Computed values

At the LDA level, Ba3Br2Cl4 [Amm2, orthorhombic] (remark: doubtful) shows an orientationally averaged effective hole mass (harmonic average) of 1.130 m0.
According to GGA-PBEsol, VFe4AlPb2 [R-3m] has a lowest optical-branch frequency at the BZ center (negative for an imaginary mode) of 83.77 cm-1.
According to GGA-PBEsol, Rh2FeZr3 [P4/mmm, tetragonal] (remark: without LO-TO splitting) has a maximum zone-center phonon frequency (no LO-TO splitting) of 214 cm-1.
According to MACE-MPA-0 (machine-learned potential), AgW5 [Cmmm, orthorhombic] (under biaxial strain of +1% in the (001) plane) has a lowest optical-branch frequency at the BZ center (negative for an imaginary mode) of 61.60 cm-1.
At the PET-OMAD-S (machine-learned potential) level, platinum (Pt) [I4/mmm, tetragonal] shows a mean atomic volume of 15.2 Å3/atom. Experiment gives Pt (Fm-3m) a volume of 15.09 Å³/atom (diffraction).
At the PBEsol+SOC level, GaAl2Co2Ir [I4/mmm, tetragonal] shows a density of states within about 0.4 eV of the Fermi energy of 0.425 states/eV per atom, a highest spin magnetic moment among all atomic sites of 0.209 μ_B and a maximum absolute local orbital moment of 0.012 μ_B.
According to WC, Zr3B4 [Immm, orthorhombic] has a density of states within about 0.2 eV of the Fermi energy of 0.478 states/eV per atom.
At the PET-OMAD-S (machine-learned potential) level, Ti4C2SiSn [P-6m2] shows a mean atomic volume of 13.6 Å3/atom.